{"compound": "YSc2In3N6", "space_group": "Cm", "system": "neutral Sc vacancy (site 1 of 2), 24-atom cell", "method": "DFT (PBEsol)", "remark": "doubtful: the moment doesn't fit the electron count, so bands are partly filled on this k-mesh", "total magnetic moment per cell [μ_B]": 1.712, "largest single-site spin moment (m_max) [μ_B]": 0.174}
{"compound": "La3Pt7Ag2", "space_group": "C2/m", "system": "neutral La vacancy (16-fold site), 36-atom cell, from the pure elements", "method": "PET-MAD-S 1.6 (machine-learned potential)", "ΔEf [eV]": 2.2}
{"compound": "Ca2Pd6As3", "space_group": "No. 189", "system": "(10-10) slab, 12.6 Å thick layer", "method": "DFT (PBEsol)", "D(E) averaged from about 0.2 eV below to about 0.2 eV above EF [states/eV per atom]": 0.353}
{"compound": "CrB-type manganese monoboride", "method": "r2SCAN meta-GGA", "D(E) averaged from about 0.4 eV below to about 0.4 eV above EF [states/eV per atom]": 0.351, "spin polarization near the Fermi level [%]": 8.01, "largest single-site spin moment (m_max) [μ_B]": 2.233}
{"compound": "Sr2NH", "space_group": "Fd-3m", "method": "r2SCAN meta-GGA", "theoretical VBM–CBM gap [eV]": 1.9}
{"compound": "Ir2Si", "space_group": "No. 62", "system": "(001) slab, 15.3 Å thick layer", "method": "optB86b-vdW", "theoretical VBM–CBM gap [eV]": 0.0}
{"compound": "marcasite-type osmium ditelluride", "system": "(010) slab, 6.4 Å thick layer", "method": "HSEsol", "remark": "doubtful: it includes the strain energy of another functional's geometry", "surface energy γ [J/m2]": 1.3}
{"compound": "La2PdGa", "space_group": "No. 123", "system": "(110) slab, 12.9 Å thick layer", "method": "r2SCAN meta-GGA", "mean distance to the closest neighbouring atom [Å]": 3.032, "z_max − z_min of the slab's atomic positions [Å]": 10.57, "shortest nearest-neighbor distance [Å]": 2.922}
{"compound": "HfV2O7", "space_group": "Pa-3", "system": "Pb substituting for V, 1 in 8", "method": "HSE06 hybrid DFT", "theoretical max. energy gap near EF [eV]": 3.695, "theoretical E_LUMO − E_HOMO [eV]": 0.000, "total magnetic moment per cell [μ_B]": 1, "largest single-site spin moment (m_max) [μ_B]": 0.153}
{"compound": "BaSrTiSnO6", "space_group": "F-43m", "method": "WC", "bulk modulus K [GPa]": 168}
{"compound": "Y3ScRu6Ni2", "space_group": "No. 160", "method": "MACE-MPA-0 (machine-learned potential)", "bulk modulus K [GPa]": 149}
{"compound": "Ca2CdSb2", "space_group": "No. 62", "system": "(010) slab, 9.2 Å thick layer", "method": "HSE03", "valence band maximum below the vacuum level [eV]": 4.3}
{"compound": "Bi2S2Se", "space_group": "No. 71", "system": "(010) slab, 13.8 Å thick layer", "method": "DFT (PBEsol)", "surface energy γ [J/m2]": 0.2}
{"compound": "PtInF6", "space_group": "No. 12", "system": "freestanding sheet, 2-layer", "method": "DFT (PBEsol)", "E_vac − EF [eV]": 6.3}
{"compound": "Ag (silver)", "experiment": "volume 17.05 Å³/atom (293 K, diffraction)", "method": "r2SCAN meta-GGA", "volume [Å3/atom]": 17}
{"compound": "Au6Zn8Ga", "space_group": "No. 148", "system": "(10-11) slab, 11.9 Å thick layer", "method": "r2SCAN+SOC", "theoretical VBM–CBM gap [eV]": 0.0}
{"compound": "CrMn2Ga", "space_group": "No. 225", "method": "DFT (PBEsol)", "remark": "doubtful", "lattice parameter a [Å]": 5.663}
{"compound": "SrLaRh2N2", "space_group": "P-4m2", "system": "O substituting for N, 1 in 8", "method": "HSE06 hybrid DFT", "D(E) averaged from about 0.4 eV below to about 0.4 eV above EF [states/eV per atom]": 0.328}
{"compound": "Th2Al2C3", "space_group": "No. 58", "system": "Zr_Th, 1 in every 8 substituted", "method": "r2SCAN+SOC", "ΔE_sub [eV]": 0.5}
{"compound": "PbSn3Te2Se2", "space_group": "Cmmm", "method": "SG4", "volume [Å3/atom]": 29}
{"compound": "Hf2Al", "space_group": "No. 140", "system": "(100) slab, 6.8 Å thick layer", "method": "HSE06 hybrid DFT", "remark": "doubtful", "E_vac − EF [eV]": 3.4}
{"compound": "RuI3 (ruthenium(III) iodide)", "system": "freestanding sheet", "method": "DFT-LDA", "theoretical max. energy gap near EF [eV]": 1.455, "theoretical E_LUMO − E_HOMO [eV]": 0.000}
{"compound": "beta-rubidium silanide", "system": "(100) slab, 13.8 Å thick layer", "method": "r2SCAN+D3(BJ)", "valence band maximum below the vacuum level [eV]": 4.6}
{"compound": "Sr5As3", "space_group": "No. 193", "system": "Ge_As, 1 in every 12 substituted", "method": "BEEF-vdW", "remark": "doubtful: it includes the strain energy of another functional's geometry", "ΔE_sub [eV]": 1.4}
{"compound": "Ge4C", "space_group": "No. 2", "system": "As_Ge (site 4 of 4), 1 in every 24 substituted", "method": "HSE03", "D(E) averaged from about 0.4 eV below to about 0.4 eV above EF [states/eV per atom]": 0.101}
{"compound": "In4GaAs4Sb", "space_group": "No. 44", "system": "(010) slab, 8.6 Å thick layer", "method": "DFT (PBEsol)", "valence band maximum below the vacuum level [eV]": 4.7}
{"compound": "Ti6GaSn2", "space_group": "No. 157", "system": "neutral C_i, calculated in a cell of 27 atoms", "method": "optB88-vdW", "D(E) averaged from about 0.4 eV below to about 0.4 eV above EF [states/eV per atom]": 0.961}
{"compound": "Sc3Ga2N5", "space_group": "No. 71", "system": "(010) slab, 8.9 Å thick layer", "method": "HISS", "electron affinity χ [eV]": 2.3}
{"compound": "Mg3ScZr2", "space_group": "No. 12", "system": "Ti_Zr (next to 3 Mg, 3 Sc and 6 Zr), 1 in every 12 substituted", "method": "MS-B86bl", "D(E) averaged from about 0.4 eV below to about 0.4 eV above EF [states/eV per atom]": 0.904}
{"compound": "CsAsH", "space_group": "No. 12", "system": "neutral Va_As, vs. pure elements, 54 atoms/cell", "method": "DFT-LDA", "ΔEf [eV]": 2.2}
{"compound": "Ba2In2O5 (barium indate)", "space_group": "No. 25", "system": "neutral Va_In (6-fold site), calculated in a cell of 36 atoms", "experiment": "Ba2In2O5 (Ima2): optical gap 2.94 eV (at an unstated temperature, by diffuse reflectance spectroscopy, on a polycrystal)", "method": "HSE12s", "remark": "doubtful", "theoretical max. energy gap near EF [eV]": 0.858}
{"compound": "ScBiO3", "space_group": "No. 62", "system": "(100) slab, 8.8 Å thick layer", "method": "DFT-LDA", "valence band maximum below the vacuum level [eV]": 5.9}